{"compound": "CsCdP (cesium cadmium phosphide)", "space_group": "P4/nmm", "method": "PET-MAD-S 1.6 (machine-learned potential)", "lowest optical phonon at the zone centre (negative if imaginary) [cm⁻¹]": 60.29}
{"compound": "ordered LiTe₀.₅S₁.₅", "space_group": "Cc", "method": "r2SCAN", "remark": "doubtful: it relaxed to a cell whose proportions differ from the given one's by over 8%", "lowest optical phonon at the zone centre (negative if imaginary) [cm⁻¹]": 54.62, "mean electronic relative permittivity": 5.906, "long-wavelength refractive index (mean over directions)": 2.430}
{"compound": "LuAlWO₆ (lutetium aluminum tungsten oxide)", "space_group": "P312", "system": "keeping the LaAlWO₆ lattice", "method": "PBEsol", "lowest optical phonon at the zone centre (negative if imaginary) [cm⁻¹]": -27.37, "mean electronic relative permittivity": 4.557, "long-wavelength refractive index (mean over directions)": 2.135, "birefringence (extraordinary less ordinary index)": -0.082}
{"compound": "intermetallic Ta₄Mo", "space_group": "I4/m", "method": "EAM (force field)", "lowest optical phonon at the zone centre (negative if imaginary) [cm⁻¹]": 102.6}
{"compound": "TiGeO4", "space_group": "I-4m2", "method": "r2SCAN", "remark": "doubtful: two programs disagree under PBEsol", "mean lattice thermal conductivity at 300 K [W/(m K)]": 23.58, "lattice thermal conductivity across the c axis at 300 K [W/(m K)]": 26.32, "lattice thermal conductivity along the c axis at 300 K [W/(m K)]": 18.09, "mean lattice thermal conductivity at 300 K with a single isotope of each element [W/(m K)]": 24.01}
{"compound": "SrAgGaGe₂ (strontium silver gallium germanide)", "space_group": "I-4m2", "method": "r2SCAN", "formation energy [eV per atom]": -0.35}
{"compound": "intermetallic BaPdInAl₂", "space_group": "I4mm", "method": "HSE06", "volume [Å³ per atom]": 24.0}
{"compound": "Mg₂HgZnS₄ (magnesium mercury zinc sulfide)", "space_group": "R3m", "method": "PET-MAD-S 1.6 (machine-learned potential)", "elastic constant C44 [GPa]": 17.51, "Poisson's ratio (Hill average)": 0.350, "longitudinal speed of sound in a polycrystal [km/s]": 4.647, "transverse speed of sound in a polycrystal [km/s]": 2.233, "elastic Debye temperature [K]": 263.9}
{"compound": "D019 WCo₃", "system": "uniaxial strain ε = -1% along [0001]", "method": "r2SCAN", "volume [Å³ per atom]": 11.3, "measured": "unstrained WCo3 (P63/mmc): volume = 11.69 Å³/atom (diffraction)"}
{"compound": "SrPbZn2O2S2", "space_group": "P3m1", "method": "rVV10", "bulk modulus [GPa]": 68}
{"compound": "Ta₅MoN₆ (tantalum molybdenum nitride)", "space_group": "Imm2", "method": "vdW-DF3-opt2", "density of states within about 0.4 eV of the Fermi level [states/eV per atom]": 0.288}
{"compound": "CsKPb₂O₃ (cesium potassium lead oxide)", "space_group": "C2", "method": "HSE06", "calculated band gap [eV]": 2.58}
{"compound": "ordered Cs₀.₇₅Rb₀.₂₅Br₂", "space_group": "Cm", "method": "HSE06", "formation energy [eV per atom]": -1.36}
{"compound": "Ga₂AlAs₃ (gallium aluminum arsenide)", "space_group": "P3m1", "method": "DSH", "calculated smallest direct gap [eV]": 1.736}
{"compound": "intermetallic W₂Al", "space_group": "I4/mcm", "method": "PET-OMat-S (machine-learned potential)", "highest zone-centre vibration of the computed cell [cm⁻¹]": 524.1}
{"compound": "Ca₃PBr₃", "space_group": "Pm-3m", "method": "DSH", "calculated smallest direct gap [eV]": 3.358}